## rhombohedral B₆P (space group R3̄m, #166)
PET-OMat-S (machine-learned potential) results
mean phonon thermal conductivity κ_ph at a temperature of 300 K: 177.0 W/m·K
in-plane (⊥ c) lattice thermal conductivity at 300 K: 185.0 W/m·K
lattice thermal conductivity parallel to c (300 K): 161.0 W/m·K
κ_l,avg (300 K, no isotope scattering): 198.8 W/m·K
lab value: thermal conductivity = 38 W/(m K) (boron carbide type, polycrystal, 300 K), thermal conductivity = 38 W/(m K) (polycrystal, 298 K, impure oligocrystalline sample)

## CdTe
GGA-PBEsol results
mean phonon thermal conductivity κ_ph at a temperature of 300 K: 6.351 W/m·K
κ_l,avg (300 K, no isotope scattering): 6.511 W/m·K
lab value: thermal conductivity = 7.5 W/(m K) (300 K)

## zinc-blende InP (space group F-43m)
GGA-PBEsol results
mean phonon thermal conductivity κ_ph at a temperature of 300 K: 66.41 W/m·K
κ_l,avg (300 K, no isotope scattering): 67.16 W/m·K
lab value: thermal conductivity = 68 W/(m K) (zincblende, 298 K)

## rock-salt CaSe, at 6 GPa
GGA-PBEsol results
mean phonon thermal conductivity κ_ph at a temperature of 300 K: 26.66 W/m·K
κ_l,avg (300 K, no isotope scattering): 29.35 W/m·K

## tetragonal Al₂BAs₃ (space group I4̄m2, #119)
PET-OMat-S (machine-learned potential) results
mean phonon thermal conductivity κ_ph at a temperature of 300 K: 39.44 W/m·K
in-plane (⊥ c) lattice thermal conductivity at 300 K: 44.27 W/m·K
lattice thermal conductivity parallel to c (300 K): 29.79 W/m·K
κ_l,avg (300 K, no isotope scattering): 39.72 W/m·K

## zinc-blende ZnSe (space group F-43m)
GGA-PBEsol results
mean phonon thermal conductivity κ_ph at a temperature of 300 K: 19.39 W/m·K
κ_l,avg (300 K, no isotope scattering): 20.41 W/m·K
lab value: thermal conductivity = 0.19 W/(cm K) (300 K, lattice part)

## tetragonal B₂AlSb₃ (space group I4̄m2, #119)
PET-MAD-S 1.6+D3(BJ) (machine-learned potential) results
mean phonon thermal conductivity κ_ph at a temperature of 300 K: 57.71 W/m·K
in-plane (⊥ c) lattice thermal conductivity at 300 K: 66.04 W/m·K
κ_l,avg (300 K, no isotope scattering): 64.62 W/m·K

## zinc-blende BP (space group F4̄3m, #216)
GGA-PBEsol results
mean phonon thermal conductivity κ_ph at a temperature of 300 K: 504.6 W/m·K
κ_l,avg (300 K, no isotope scattering): 564.6 W/m·K
lab value: thermal conductivity = 540 W/(m K)

## B3 ZnO
GGA-PBEsol results
mean phonon thermal conductivity κ_ph at a temperature of 300 K: 52.20 W/m·K
κ_l,avg (300 K, no isotope scattering): 58.63 W/m·K
lab value: ZnO (P63mc): thermal conductivity = 60 W/(m K) (ceramic, 298 K, 0.5% porosity)

## sphalerite (ZnS)
PET-OMAD-S (machine-learned potential) results
mean phonon thermal conductivity κ_ph at a temperature of 300 K: 45.23 W/m·K
κ_l,avg (300 K, no isotope scattering): 52.27 W/m·K
lab value: thermal conductivity = 27 W/(m K) (m-ZnS grade)

## NaCl-type SrSe, at 6 GPa
PET-OMat-S (machine-learned potential) results
mean phonon thermal conductivity κ_ph at a temperature of 300 K: 25.12 W/m·K
κ_l,avg (300 K, no isotope scattering): 26.99 W/m·K

## C (space group Fd-3m), +0.8% biaxial strain in the (001) plane
PET-OMat-S (machine-learned potential) results
mean phonon thermal conductivity κ_ph at a temperature of 300 K: 2042 W/m·K
in-plane (⊥ c) lattice thermal conductivity at 300 K: 2049 W/m·K
lattice thermal conductivity parallel to c (300 K): 2027 W/m·K
κ_l,avg (300 K, no isotope scattering): 2905 W/m·K
lab value: C (diamond, Fd-3m): thermal conductivity = 2100 W/(m K) (298 K, CVD-grown); unstrained C (Fd-3m): thermal conductivity = 2200 W/(m K) (300 K); unstrained C (diamond, Fd-3m): thermal conductivity = 2000 W/(m K)